Computed values

Ga3S4Sb in #139, -4.5% biaxial strain parallel to (001), zero out-of-plane strain
functional: RPBE
remark: doubtful
electronic density of states near the Fermi level (within about 0.2 eV): 0.418 states/eV per atom

C5P3Rb in #38, fixed RbB3C5 cell
functional: DFT (PBEsol)
electronic density of states near the Fermi level (within about 0.2 eV): 0.287 states/eV per atom

InAgF2Cl2 in P4mm, at 1 GPa
functional: LDA (VWN)
electronic density of states near the Fermi level (within about 0.2 eV): 0.191 states/eV per atom

AgInLi2 in #225
functional: WC+SOC
electronic density of states near the Fermi level (within about 0.2 eV): 0.304 states/eV per atom
Fermi-surface average of v_F: 10.85 10⁵ m/s

C5WZr4 in #166, (0001) plane strained biaxially by +1%
functional: LAK
electronic density of states near the Fermi level (within about 0.2 eV): 0.203 states/eV per atom

HfN4Nb2V in #10, (100) plane strained biaxially by +1.6%
functional: WC
electronic density of states near the Fermi level (within about 0.2 eV): 0.551 states/eV per atom

CoNiRuSi6 in #156, uniaxially strained by +1% along [1-100]
functional: r2SCAN meta-GGA
electronic density of states near the Fermi level (within about 0.2 eV): 0.305 states/eV per atom

body-centered cubic cobalt
functional: DFT-LDA
electronic density of states near the Fermi level (within about 0.2 eV): 1.566 states/eV per atom
Fermi-surface average of v_F: 2.924 10⁵ m/s
spin polarization near the Fermi level: -79.54 %
largest atomic spin magnetic moment: 1.609 μ_B
experiment: Co (Im-3m): ordered moment = 1.7 μB (film, for Co)

O6SnWYb in #99
functional: DFT (PBE)
electronic density of states near the Fermi level (within about 0.2 eV): 0.648 states/eV per atom

CdCuO2 in #160
functional: DFT (PBE)
electronic density of states near the Fermi level (within about 0.2 eV): 0.811 states/eV per atom
Fermi-surface average of v_F: 1.810 10⁵ m/s
spin polarization near the Fermi level: -33.54 %
largest atomic spin magnetic moment: 0.286 μ_B

TaMoGe2Si2 in Amm2
functional: r2SCAN meta-GGA
electronic density of states near the Fermi level (within about 0.2 eV): 0.273 states/eV per atom

CrNiTe2 in P-3m1, -3% uniaxial strain along [11-20]
functional: DFT (PBE)
electronic density of states near the Fermi level (within about 0.2 eV): 0.601 states/eV per atom
Fermi-surface average of v_F: 3.973 10⁵ m/s
spin polarization near the Fermi level: 36.39 %
largest atomic spin magnetic moment: 2.627 μ_B
energy relative to the unstrained structure: 3.580 meV/atom
uniaxial stress σ (positive in tension): -2.078 GPa

TiGaSb in Fdd2, +2.4% biaxial strain in the (010) plane
functional: DFT (PBEsol)
electronic density of states near the Fermi level (within about 0.2 eV): 0.379 states/eV per atom
energy relative to the unstrained structure: 10.79 meV/atom
avg. in-plane stress (+ = tension): 4.371 GPa

γ-MoC in P-6m2
functional: DFT (PBE)
electronic density of states near the Fermi level (within about 0.2 eV): 0.216 states/eV per atom
Fermi-surface average of v_F: 5.550 10⁵ m/s

HfNbSe4, sheet
functional: DFT (PBE)
electronic density of states near the Fermi level (within about 0.2 eV): 0.412 states/eV per atom

CaLaTi2O6 in Fm-3m, at 6 GPa
functional: r2SCAN meta-GGA
electronic density of states near the Fermi level (within about 0.2 eV): 0.244 states/eV per atom

AuPt in P4/mmm
functional: DFT-LDA
electronic density of states near the Fermi level (within about 0.2 eV): 0.814 states/eV per atom
Fermi-surface average of v_F: 4.962 10⁵ m/s

NbSe2SnTe2 in #10
functional: DFT (PBE)
electronic density of states near the Fermi level (within about 0.2 eV): 0.400 states/eV per atom

AsNb3 in #223, shear strain of +2.25% between the [001] and [110] directions
functional: r2SCAN meta-GGA
remark: doubtful
electronic density of states near the Fermi level (within about 0.2 eV): 0.411 states/eV per atom

CN2Nb3 in #164
functional: DFT (PBEsol)
electronic density of states near the Fermi level (within about 0.2 eV): 0.448 states/eV per atom

PtSe in Fm-3m, on the lattice of PdSe
functional: DFT (PBE)
electronic density of states near the Fermi level (within about 0.2 eV): 0.502 states/eV per atom
Fermi-surface average of v_F: 11.21 10⁵ m/s
Hill shear modulus: 32.85 GPa
E_VRH: 90.76 GPa
elastic modulus C11: 254.6 GPa
elastic modulus C12: 64.09 GPa

OZr3 in #167, uniaxially strained by +1% along [0001]
functional: AM05
remark: doubtful
electronic density of states near the Fermi level (within about 0.2 eV): 0.438 states/eV per atom

C2TiW in #166
functional: WC
electronic density of states near the Fermi level (within about 0.2 eV): 0.342 states/eV per atom

NbSSe in #160
functional: vdW-DF-C09
electronic density of states near the Fermi level (within about 0.2 eV): 0.919 states/eV per atom
Fermi-surface average of v_F: 2.236 10⁵ m/s